In2ZnP2Te (Imm2, no. 44)
functional: r2SCAN+rVV10
formation energy: -0.4 eV/atom

ditantalum nitride (I4_1/amd, no. 141), non-spin-polarized
functional: DFT (r2SCAN)
formation energy: -0.9 eV/atom
measured: Ta2N (phase not stated): formation enthalpy -270.9 kJ/mol (298 K)

ZnLaSiSb (P2_1, no. 4)
functional: r2SCAN+rVV10
formation energy: -0.7 eV/atom

IrCaO3F (Pn-3, no. 201)
functional: DFT (r2SCAN)
formation energy: -2.1 eV/atom

PtSiSb2 (P2_1/c, no. 14)
functional: DFT (r2SCAN)
formation energy: -0.3 eV/atom

β-sodium aluminate
functional: DFT (r2SCAN)
formation energy: -2.8 eV/atom
measured: formation enthalpy -1133 kJ/mol (298 K)

Rh6Mg5Sb (Immm, no. 71)
functional: DFT (r2SCAN)
formation energy: -0.6 eV/atom

NbGaO2 (P2_1/m, no. 11)
functional: DFT (r2SCAN)
formation energy: -2.0 eV/atom

AgCu2Mg (P3, no. 143)
functional: DFT (r2SCAN)
formation energy: -0.1 eV/atom

Ru5B2 (Cm, no. 8)
functional: DFT (r2SCAN)
formation energy: -0.1 eV/atom

LuLa3O6 (P2_1/c, no. 14)
functional: DFT (r2SCAN)
formation energy: -3.7 eV/atom

BeSb2 (P4_2/ncm, no. 138)
functional: r2SCAN+rVV10
formation energy: 0.1 eV/atom

monoclinic silver(II) oxide
functional: DFT (r2SCAN)
formation energy: -0.2 eV/atom
measured: formation enthalpy -12 kJ/mol (at 298 K)

AlO(NO3) (F-43m)
functional: DFT (r2SCAN)
formation energy: -1.2 eV/atom

NbY2O5 (P2_12_12_1, no. 19)
functional: DFT (r2SCAN)
formation energy: -3.4 eV/atom

In3O4 (P2_1/c, no. 14)
functional: DFT (r2SCAN)
formation energy: -1.7 eV/atom